Simulation summary

Compound, Space group, System, Theory, Remark, Result, measured
HfO6Pb2Ru, P4/mmm, -, optB88-vdW, -, "near-Fermi-level density of states (DOS, window half-width ≈ 0.2 eV) 0.397 states/eV per atom; near-EF spin polarization -11.14 %; highest spin magnetic moment among all atomic sites 0.974 Bohr magnetons", -
tantalum pentoxide, I4/mmm, -, r2SCAN, doubtful: it includes the strain energy of another functional's geometry, ΔEf -2.9 eV atom⁻¹, Ta2O5 (phase not stated): formation enthalpy -2090 kJ/mol (298 K)
CdMoTa2, Fm-3m, -, PBE, -, wavenumber of the lowest-lying optical phonon at the Brillouin zone centre (negative if imaginary) 108.3 1/cm, -
CuRuTaTi, F-43m, -, optB88-vdW, -, calculated band gap 0.0 eV, -
Ca2HfZrO6, Fm-3m, -, PBE, -, atomic volume 14 Å³/atom, -
NbWTi2O8, Immm, +4.5% uniaxial strain along [100], LDA, -, atomic volume 11 Å³/atom, -
cubic spinel cadmium indate, -, -, HSE06@PBE, -, calculated smallest direct gap 2.568 eV, -
Ba2O6TiZr, P4/mmm, -, PBEsol, -, electron band mass 0.58 mₑ, -
hcp osmium, -, -, PBEsol, -, "near-Fermi-level density of states (DOS, window half-width ≈ 0.2 eV) 0.585 states/eV per atom; mean Fermi velocity ⟨vF⟩ 8.046 10⁵ m/s; Voigt–Reuss–Hill shear modulus 285.0 GPa; Young's modulus (Voigt–Reuss–Hill average) 701.9 GPa; stiffness matrix element C11 800.7 GPa; stiffness matrix element C12 243.0 GPa", "shear modulus 275.2 GPa (single crystal, Hill average of measured single-crystal constants), Young's modulus 675.2 GPa (single crystal, Hill average of measured single-crystal constants), C11 749.5 GPa (single crystal, 300 K), C12 229.9 GPa (single crystal, 300 K)"
Br2F2Ti, Cmmm, -, PBE+D3(BJ), without LO-TO splitting, top zone-centre optical mode 420 1/cm, -
Ca3Cu2O4Cl2, I4/mmm, "+2.4% uniaxial strain along [001], other dimensions held", PBEsol, -, "near-Fermi-level density of states (DOS, window half-width ≈ 0.4 eV) 0.141 states/eV per atom; E_strained − E_unstrained 1.271 meV/atom; axial stress under uniaxial loading (tensile positive) 1.048 GPa", -
CMo2N4Nb3, Amm2, -, PBE, -, atomic volume 11 Å³/atom, -
AlRhRuTa, P4mm, -, PBEsol, without LO-TO splitting, top zone-centre optical mode 340 1/cm, -
cubic BaZrO3, Pm-3m, -0.5% uniaxial strain along [111], PBE, doubtful, static dielectric constant 65, "unstrained BaZrO3 (perovskite, Pm-3m): static permittivity 43 (298 K)"
chalcopyrite magnesium silicon nitride, I-42d, -, HSE06@PBE, -, calculated smallest direct gap 4.981 eV, "MgSiN2 (Pna21): smallest direct gap 6.35 eV (film, optical transmittance)"
BiGe2LiO6, P4/mmm, -, PBEsol, doubtful: it includes the strain energy of another functional's geometry, ΔEf -1.5 eV atom⁻¹, -